Simulation summary

formula & symmetry & system & method & remark & result & experiment \\
\hline
HfPtSi & No. 62 & +1.5% biaxial strain in the (001) plane, other dimensions held & PBEsol & - & frequency of the lowest Γ-point optical mode (negative values denote imaginary frequencies) 68.22 cm⁻¹ & - \\
titanium arsenide & No. 225 & on the lattice of ZrAs & PBEsol & - & D(E) averaged from about 0.2 eV below to about 0.2 eV above E$_F$ 0.963 states/eV per atom; mean Fermi velocity ⟨v$_F$⟩ 3.721 10⁵ m/s; Hill-averaged shear modulus G$_H$ 44.87 GPa; polycrystalline Young's modulus (Hill) 107.8 GPa; elastic tensor component C$_{11}$ 138.8 GPa; elastic tensor component C$_{12}$ 20.85 GPa & - \\
HfZrO4 & P21/c & - & LDA & - & volume per atom 12.3 Å3/atom & - \\
CoIr3Si4 & Pm & - & r2SCAN & - & enthalpy of formation -0.64 eV/atom & - \\
Ag$_4$SSe & No. 38 & - & r2SCAN & doubtful: it relaxed to a cell whose proportions differ from the given one's by over 8% & harmonic average of the effective mass of holes over crystal directions 0.538 m0 & - \\
barium disilicide & No. 191 & - & r2SCAN & - & unit cell dimension a 4.114 Å; lattice parameter c 5.117 Å; theoretical density 4.285 g/cm3; mean nearest-neighbour distance 2.747 Å & a = 4.39, c = 4.83 Å (diffraction); BaSi2 (orthorhombic BaSi2 type, Pnma): density 3.54 g/cm³ \\
WMoSi$_4$ & No. 67 & - & PBEsol & - & volume per atom 13.4 Å3/atom & - \\
Ga3PAs2 & I-4m2 & - & PBE & - & Debye temperature derived from elastic moduli 350.4 K & - \\
In$_2$GaPSb$_2$ & No. 119 & -2% uniaxial strain along [001] & PBEsol & without LO-TO splitting & highest optical phonon frequency at Γ 284 cm⁻¹ & - \\
Cd$_2$STe & No. 8 & - & r2SCAN & - & minimum distance from Cd to its nearest neighbors 2.532 Å; maximum first-shell Cd–neighbour separation r$_{max}$ 2.848 Å & - \\
PbZr$_3$O$_4$F$_6$ & No. 225 & at 4 GPa & PBEsol & - & unit cell dimension a 10.82 Å; theoretical density 6.911 g/cm3; mean nearest-neighbour distance 2.164 Å; minimum distance from O to its nearest neighbors 2.125 Å; maximum first-shell O–neighbour separation r$_{max}$ 2.125 Å; volume change -2.184 % & - \\
YScN$_2$ & No. 123 & - & PET-MAD-S 1.6 (machine-learned potential) & - & frequency of the lowest Γ-point optical mode (negative values denote imaginary frequencies) 28.20 cm⁻¹ & - \\
ZrTa$_2$Si$_3$ & No. 164 & - & MACE-MPA-0 (machine-learned potential) & - & frequency of the lowest Γ-point optical mode (negative values denote imaginary frequencies) 101.9 cm⁻¹ & - \\
BaMnSb2 & I4/mmm & -1% biaxial strain in the (001) plane & PBE & - & maximum spin magnetic moment on a single atom 3.757 Bohr magnetons; strain energy E$_s$ 1.502 meV/atom; ⟨σ$_∥$⟩ (tension positive) -0.802 GPa & BaMnSb2 (I4/mmm): ordered moment 3.95 μB (for Mn, at 4 K, by neutron diffraction, on a single crystal) \\
In$_2$Al$_2$As$_2$SbP & No. 6 & +2% biaxial strain in the (100) plane, other dimensions held & r2SCAN & - & computed bandgap energy 0.58 eV & - \\
Zr$_2$TiNiSi$_4$ & No. 6 & -1% uniaxial strain along [010] & PBE & - & unit cell dimension a 5.207 Å; b lattice parameter 3.720 Å; lattice parameter c 6.481 Å; theoretical density 5.344 g/cm3; mean nearest-neighbour distance 2.502 Å; minimum distance from Zr to its nearest neighbors 2.691 Å & - \\
Sn$_6$C$_5$ & No. 12 & - & PBEsol & - & minimum distance from C to its nearest neighbors 2.320 Å; maximum first-shell C–neighbour separation r$_{max}$ 2.446 Å & - \\
Sn$_2$SO$_3$ & No. 166 & - & PBEsol & - & electron effective mass 0.29 m0 & - \\
erbium niobate & No. 119 & +1% biaxial strain in the (001) plane & PBEsol & - & electron spin polarization in an energy window around E$_F$ -100 %; maximum spin magnetic moment on a single atom 2.854 Bohr magnetons; strain energy E$_s$ 2.400 meV/atom; ⟨σ$_∥$⟩ (tension positive) 2.627 GPa & - \\
CdZn2SSe2 & Cm & -1% uniaxial strain along [100] & PBEsol & - & volume per atom 23.3 Å3/atom & - \\
TiWNi$_2$Si$_4$ & No. 10 & at 4 GPa & PBE & - & maximum first-shell Ni–neighbour separation r$_{max}$ 2.456 Å; volume change -2.465 % & - \\
Ga$_2$Al$_2$P$_3$As & No. 38 & - & HSE06@PBE & - & computed E$_g$^dir 2.167 eV & - \\
BaAlSiH & No. 156 & -1% biaxial strain in the (0001) plane & GW (G0W0@PBE) & - & computed bandgap energy 1.19 eV & - \\
InGaNSb & No. 26 & +1% uniaxial strain along [001] & PET-OMAD-S (machine-learned potential) & - & volume per atom 21.0 Å3/atom & - \\
HfZrGe2O8 & P2 & - & LDA & doubtful: it includes the strain energy of another functional's geometry & enthalpy of formation -2.85 eV/atom & - \\
Mg$_2$PbSi & No. 194 & - & PBEsol & - & enthalpy of formation 0.34 eV/atom & - \\
LaSrAlTiO6 & F-43m & - & HSE06 & - & computed bandgap energy 4.49 eV & - \\
Hf$_4$ZrC$_4$O & No. 160 & -0.8% uniaxial strain along [1-100] & MACE-MPA-0 (machine-learned potential) & - & strain energy E$_s$ 1.089 meV/atom; longitudinal stress in uniaxial tension (+) or compression (−) -3.492 GPa & - \\
La$_2$Ru$_6$SiGe$_3$ & No. 187 & -3.6% biaxial strain in the (0001) plane & PET-MAD-S 1.6 (machine-learned potential) & - & strain energy E$_s$ 32.15 meV/atom; ⟨σ$_∥$⟩ (tension positive) -9.050 GPa & - \\
In$_2$GaAlS$_6$ & No. 187 & - & SevenNet-l3i5 (machine-learned potential) & - & enthalpy of formation -0.59 eV/atom & - \\
SnSiC$_2$ & No. 186 & +0.75% uniaxial strain along [11-20] & LDA & - & electron effective mass 0.36 m0 & - \\
Ga3AlBi4 & R3m & - & PET-OMAD-S (machine-learned potential) & without LO-TO splitting & highest optical phonon frequency at Γ 277 cm⁻¹ & - \\